tetragonal PbAl2ZrO6 (I-42m) / DFT-PBEsol / average volume per atom: 10.3 Å³ per atom
orthorhombic LaMnSi2 (Cmcm), ε_biax = +1.2% in the (100) plane / SevenNet-l3i5 (machine-learned potential) / average volume per atom: 18.8 Å³ per atom [measured: unstrained LaMnSi2 (Cmcm): volume = 18.86 Å³/atom (293 K, diffraction)]
orthorhombic InGa2P3 (Imm2) / DFT-PBE / average volume per atom: 22.7 Å³ per atom
trigonal ordered ZnS0.5Se0.5 (P3m1), ε_biax = +2% in the (0001) plane / Stillinger-Weber (force field) / average volume per atom: 21.9 Å³ per atom
hexagonal-diamond Ge (P6_3/mmc) / DFT-PBE / average volume per atom: 23.9 Å³ per atom [measured: Ge (Fd-3m): volume = 22.64 Å³/atom (298 K, diffraction)]
trigonal In3Ga2BN6 (P3m1) / GFN1-xTB (tight binding) / average volume per atom: 13.7 Å³ per atom
HfGeSi2O8 (Imm2) / SevenNet-l3i5 (machine-learned potential) / average volume per atom: 9.6 Å³ per atom
orthorhombic NiMn (Amm2), 5 GPa / rev-vdW-DF2 / average volume per atom: 10.6 Å³ per atom [measured: NiMn (P4/mmm) at ambient pressure: volume = 11.89 Å³/atom (diffraction)]
2H-WSe2, ε_biax = +4.5% in the (0001) plane / PBE+D3(BJ) / average volume per atom: 21.3 Å³ per atom [measured: unstrained WSe2 (P63/mmc): volume = 20.26 Å³/atom (diffraction)]
monoclinic Hg2P3Cl (C2/c) / PET-OMAD-S (machine-learned potential) / average volume per atom: 21.5 Å³ per atom
orthorhombic MnAl6 (Cmcm) / MS2 / average volume per atom: 14.9 Å³ per atom
orthorhombic HfVMn (Imma), -1% uniaxial strain parallel to [001] / DFT-PBE / average volume per atom: 15.2 Å³ per atom
Pd (Fm-3m) / r²SCAN+rVV10 / average volume per atom: 14.8 Å³ per atom [measured: volume = 14.71 Å³/atom (diffraction)]
cubic LaPbAlTiO6 (F-43m) / MACE-MPA-0 (machine-learned potential) / average volume per atom: 11.8 Å³ per atom
wurtzite MgTe, ε_biax = +2.4% in the (11-20) plane / DFT-PBE / average volume per atom: 35.4 Å³ per atom [measured: unstrained MgTe (P63mc): volume = 33.00 Å³/atom (diffraction)]
tetragonal NbAs (I4_1md) / DFT-PBE / average volume per atom: 17.7 Å³ per atom [measured: volume = 17.39 Å³/atom (diffraction)]
α-TeVO4, +1.5% uniaxial strain parallel to [100] / DFT-PBE / average volume per atom: 13.2 Å³ per atom [measured: unstrained TeVO4 (P21/c): volume = 12.78 Å³/atom (diffraction)]
rhombohedral TlAl7 (R-3m) / DFT (LDA) / average volume per atom: 17.7 Å³ per atom
trigonal ordered MoSe1.5Te0.5 (P3m1), ε_biax = -0.8% in the (0001) plane / PBE+D3(BJ) / average volume per atom: 20.5 Å³ per atom
tetragonal ordered Ba0.5Ca0.5HfO3 (P4/mmm) / DFT-PBE / average volume per atom: 14.3 Å³ per atom
tetragonal ordered Zr0.5Ti0.5N (P4/mmm), +1% uniaxial strain parallel to [001] / DFT-PBE / average volume per atom: 11.0 Å³ per atom
tetragonal ordered Hf0.75Ti0.25O2 (I-42m) / SevenNet-0 (machine-learned potential) / average volume per atom: 11.0 Å³ per atom
orthorhombic ordered Ba0.5Sr0.5Fe2 (C222_1) / DFT-PBE / average volume per atom: 21.5 Å³ per atom
orthorhombic CSi11 (Pmm2) / GFN1-xTB (tight binding) / average volume per atom: 19.9 Å³ per atom
fluorite-type SnO2 (Fm-3m) / DFT-PBE / average volume per atom: 11.7 Å³ per atom [measured: SnO2 (P42/mnm): volume = 11.92 Å³/atom (diffraction)]
rhombohedral ordered Ge0.2Si0.8C (R3m), 10 GPa / DFT-PBEsol / average volume per atom: 10.4 Å³ per atom
monoclinic Fe3Co8Pd (P2/m) / EAM (force field) / average volume per atom: 11.7 Å³ per atom
cubic AlCu (Pm-3m) / PET-OMAD-S (machine-learned potential) / average volume per atom: 12.9 Å³ per atom [measured: AlCu (C2/m): volume = 14.03 Å³/atom (diffraction)]
Janus SnSSe (P3m1), ε_biax = -1% in the (0001) plane / PBE+D3(BJ) / average volume per atom: 23.8 Å³ per atom
orthorhombic Ni3Cu3Sn2 (Amm2), ε_biax = +1.5% in the (001) plane / MACE-MPA-0 (machine-learned potential) / average volume per atom: 13.8 Å³ per atom
monoclinic SnHgSeTe (Pm) / DFT-PBE / average volume per atom: 29.1 Å³ per atom
tetragonal AlSi2NbO8 (I-4m2) / MACE-MPA-0+D3(BJ) (machine-learned potential) / average volume per atom: 9.9 Å³ per atom